DFT results

According to r²SCAN, iron on the ruthenium site (Fe_Ru) (next to 4 Al and 4 Ti) in AlRu4Ti3 (Pmmm) (substituted fraction x = 1/16) has a lattice parameter a of 3.050 Å, a b-axis lattice constant of 4.288 Å, a cell length c of 8.577 Å, an avg. dopant–NN distance (8 neighbors) of 2.573 Å and an atomic volume change ΔΩ/Ω0 of -0.698 %.

According to PBEsol, Zn5CdSe4Te2 (P31m) has a lattice parameter a of 7.154 Å, a cell length c of 6.797 Å, a density of 5.568 g/cm³, a mean nearest-neighbour distance of 2.489 Å and an average distance between Te and its 4 nearest neighbours of 2.612 Å.

At the PBEsol level, a (11-20) film of CuCoS2 (about 12 Å thick (on the ordered crystal's own axes)) shows a lattice parameter a of 5.748 Å, a b-axis lattice constant of 6.790 Å, a mean nearest-neighbour distance of 2.139 Å and a z_max − z_min of the atomic positions of 9.890 Å.

At the r²SCAN level, chlorine on the iodine site (Cl_I) in YLi2O6I (R-3) (substituted fraction x = 1/4) shows a lattice parameter a of 5.069 Å, a cell length c of 15.09 Å, an avg. dopant–NN distance (6 neighbors) of 1.694 Å and an atomic volume change ΔΩ/Ω0 of -3.136 %.

At the HSE06 level, TaCsP2O8 (C2/m) shows a lattice parameter a of 8.855 Å, a b-axis lattice constant of 5.232 Å and a cell length c of 9.048 Å.

When CuAgS (Cmcm) is measured, a = 4.06, b = 6.66, c = 7.99 Å (diffraction, on the paper's own axes). According to r²SCAN, CuAgS (Cmcm) has a lattice parameter a of 3.931 Å, a b-axis lattice constant of 6.764 Å and a cell length c of 8.271 Å.

At the r²SCAN level, S substituting for P (site 1 of 4) in Al5P4Sb (R3m) (1 in 12) shows a lattice parameter a of 3.969 Å, a cell length c of 48.51 Å, an avg. dopant–NN distance (4 neighbors) of 2.455 Å and an atomic volume change ΔΩ/Ω0 of -0.368 %.

At the r²SCAN level, HfRuFeGa (F-43m) shows a lattice parameter a of 6.141 Å.

According to r²SCAN, HfNi2As2 (P-3m1) has a lattice parameter a of 3.935 Å and a cell length c of 5.898 Å.

At the r²SCAN level, Ba4SrCa2 (R-3m) shows a lattice parameter a of 6.815 Å and a cell length c of 29.23 Å.

According to r2SCAN+D3(BJ), MoW3S7Se (Pm) has a lattice parameter a of 6.501 Å, a b-axis lattice constant of 3.186 Å, a cell length c of 11.04 Å, a density of 7.197 g/cm³, a mean nearest-neighbour distance of 2.412 Å and an angle between the a and c axes of the conventional cell of 106.3 °.

At the r²SCAN level, mercury on the indium site (Hg_In) in InCu3 (P63/mmc) (substituted fraction x = 1/6) shows a lattice parameter a of 5.453 Å, a cell length c of 4.312 Å, an avg. dopant–NN distance (12 neighbors) of 2.738 Å and an atomic volume change ΔΩ/Ω0 of 0.129 %.